tantalum oxynitride (P2₁3, cubic), (1 1 0)-oriented surface by r2SCAN → E_vac − E_VBM 6.50 eV
K₂ZnTe₂ (Ibam, orthorhombic) by r²SCAN+rVV10 → density 3.81 g/cc, decomposition energy ΔE_d (compound minus competing phases) -51 meV/atom, cohesive energy 2.74 eV per atom
SiO₂ of zeolite framework type ATO at a temperature of 330 K and a pressure of 8 bar by PBE-D3(BJ) → energy relative to quartz 8.5 kJ/mol per T
ScPtSn (P-62m), (10-10) surface by r2SCAN → surface formation energy 1.39 J m⁻²
C in Al40Ga6In2N48 by HSE (32% exact exchange) → energy of formation from the unstrained binaries 30 meV per cation
Ga₃InAs₄ (ε = +1.5%) by VASP (HSE06, coarse mesh) → radiative B coefficient 1.10 10⁻¹⁰ cm³/s, log10(direct Auger coefficient C_n) -30.09 cm⁶/s, log₁₀ of the direct h-h-e Auger–Meitner coefficient C_p -27.98 cm⁶/s, energy of the lowest X or L valley above the Γ valley 0.586 eV
NC–Si(O)–O–Si–OH dimers by VASP (PBE, half hole) → Si 2p core-level shift of the right atom 1.60 eV
CuAlO2, doped with 10^15 cm⁻³ Be, grown at 850 °C with anion share 1 and copper share 1 by HSE06 defect energies in mass-action equilibrium (remark: an upper limit) → base-10 logarithm of the compensating charge per cubic centimeter 12
IrSeI (F-43m) by HSE06+D3 → E_f -0.31 eV per atom
Si with 8% Ge, doped with 10^20.16 cm⁻³ Ga and 10^20.1 cm⁻³ Sn, grown at 900 °C by VASP (PBEsol with hybrid band edges) → log₁₀(p/cm⁻³) 20.16, dopant supersaturation 0.272 eV
Nd₂Ru₂SnC (Immm, orthorhombic), (0 0 1)-oriented surface by RPBE → ΔE‡(N₂* dissociation, RPBE) 1.65 eV, E_a(N₂(g) dissociative adsorption, RPBE) 1.17 eV, DFT-RPBE energy of side-by-side N₂ dissociation products 0.92 eV, N₂ dissociation TS energy (RPBE) 1.17 eV, ΔE_ads of undissociated N₂ at the RPBE level -0.48 eV
Hf₂Te (I4/mmm, tetragonal), (1 1 2)-oriented surface, different surface termination by r²SCAN+rVV10 → surface formation energy 1.62 J m⁻²
Ba₂Rh (Cmcm, orthorhombic), (0 4 1)-oriented surface by PBE → surface formation energy 0.20 J m⁻²
H₃C–Si(μ-NH)Si–OCH₃ dimer structure strained by +1.5% by VASP (PBE, half hole) → N 1s core-level shift -1.00 eV, Si 2p core-level shift of the right atom 1.38 eV
AlAsO₄-LAU at T = 380 K and p = 3 bar, pure-component Cl₂ by VASP (PBE-TS) → Q_ads 44.2 kJ/mol, intracrystal diffusional barrier 2.55 RT
beryllium hydroxide (Cmc2₁, orthorhombic) by r²SCAN+rVV10 → average volume per atom 6.9 Å³ per atom; vs measured: Be(OH)2 (P212121): volume = 7.39 Å³/atom (245 K, diffraction)
rock-salt vanadium monohydride, (3 3 1)-oriented surface by r2SCAN → surface formation energy 2.07 J m⁻²
CaScPd2 (Fm-3m) by r²SCAN+rVV10 → density 6.48 g/cc, decomposition energy ΔE_d (compound minus competing phases) 81 meV/atom, cohesive energy 4.54 eV per atom, DOS at E_F 0.51 per eV per atom
B1 lanthanum monotelluride by r²SCAN+rVV10 → E_f -1.84 eV per atom; vs measured: formation enthalpy = -279.2 kJ/mol (298 K, Knudsen effusion mass spectrometry)
rubidium tin bromide (Pna2₁, orthorhombic), H in an interstitial position by r²SCAN+rVV10, against HSE06's band edges → donor transition level below the conduction band minimum 1.60 eV, acceptor level above the VBM 0.11 eV, deepest defect energy level (above the VBM or below the CBM, whichever is closer) 0.11 eV
CsNi2S2 (I4/mmm), (101) surface by PBE → surface formation energy 0.20 J m⁻²
lithium-doped CdTe with a dopant concentration of 10^16.9 cm⁻³, grown at 650 °C and anion share 1 by our DFT code (r²SCAN) → log₁₀(p/cm⁻³) 18.20, acceptor energy level 0.0498 eV, base-10 logarithm of the compensating charge per cubic centimeter 14.03, dopant supersaturation -0.955 eV
CaMo₂Si₂C (P4/mmm, tetragonal) by PBE → average volume per atom 16.0 Å³ per atom
Co3TeO6 (R3) by r²SCAN+U → density 6.15 g/cc